DFT results

Formula & Symmetry & Functional & Result & experiment \\
\hline
Li2RhAl & F-43m & DFT-PBEsol & density 4.568 g/cm³; mean distance to the nearest neighbour 2.570 Å; lattice constant a 5.935 Å; mean distance from the Rh site to its 8 nearest neighbours 2.570 Å & a = 6.011 Å (diffraction) \\
Ti3ZrO8 & Cmmm & DFT-r2SCAN & density 5.185 g/cm³; mean distance to the nearest neighbour 2.083 Å; lattice constant a 6.866 Å; lattice constant b 9.762 Å; lattice constant c 3.467 Å; mean distance from the Ti site to its 8 nearest neighbours 2.096 Å & - \\
Hf3ZrS8 & Pmm2 & DFT-PBEsol & density 6.189 g/cm³; mean distance to the nearest neighbour 2.513 Å; lattice constant a 4.340 Å; lattice constant b 8.667 Å; lattice constant c 6.300 Å; mean distance from the S site to its 2 nearest neighbours 2.517 Å & - \\
Zn4OsN4 & P-43m & DFT-PBEsol & density 7.485 g/cm³; mean distance to the nearest neighbour 2.021 Å; lattice constant a 4.830 Å; mean distance from the Zn site to its first shell of neighbours 2.265 Å & - \\